DFT results

## CdO in F-43m, +1.5% biaxial strain in the (001) plane, other dimensions held
DFT-LDA results
remark: without LO-TO splitting
ω$_{max}$(Γ): 336 cm⁻¹
experiment: unstrained CdO (rocksalt, Fm-3m): highest zone-centre phonon 262 cm⁻¹ (infrared measurements)